AuCs₃Te (P6₃/mmc); DFT-PBEsol; volume 60 Å³/atom
AgNaO (P4/mmm); revPBE; volume 17 Å³/atom [measured: AgNaO (I-4m2): volume = 17.37 Å³/atom (diffraction)]
AlLu₂O₆Sc (I4/m), at a pressure of 6 GPa; SevenNet-0 (machine-learned potential); volume 11 Å³/atom
SnZnO2 (Pm); rev-vdW-DF2; volume 19 Å³/atom
Ho2Mn3B6 (Cmmm); DFT-PBE; volume 11 Å³/atom
ordered Ga₀.₇₅Al₀.₂₅N (Pm), Pm-ordered, unlike-pair fraction 33%; SevenNet-0 (machine-learned potential); volume 11 Å³/atom
B2 AgCd; PW91; volume 19 Å³/atom [measured: volume = 18.46 Å³/atom (diffraction)]
ZrSiO₄ (zirconium silicate) (R3̄m); DFT-PBE; volume 10 Å³/atom [measured: ZrSiO4 (I41/amd): volume = 10.86 Å³/atom (diffraction)]